DFT results

formula	symmetry	system	observed	theory	remark	result
Al1 As3 B1 Ga1	P3m1, #156	+1.5% biaxial strain in the (0001) plane	-	SOGGA11	-	volume 20.1 Å³/atom
Bi1 In1 Pb2 S5	Cmc21, #36	-	-	PET-MAD-S 1.6 (machine-learned potential)	doubtful: it relaxed to a cell whose proportions differ from the given one's by over 8%	heat of formation -0.65 eV/atom
wurtzite InSb	P63mc	+0.75% uniaxial strain along [0001]	unstrained InSb (F-43m): volume 33.98 Å³/atom (diffraction)	PET-OMat-S (machine-learned potential)	-	volume 36.7 Å³/atom
Al1 C2 Ti1	P4/mmm, #123	on the lattice of HfAlC2	-	PET-OMAD-S (machine-learned potential)	-	minimum optical phonon frequency ω_min at the Γ point (imaginary modes negative) -32.78 cm⁻¹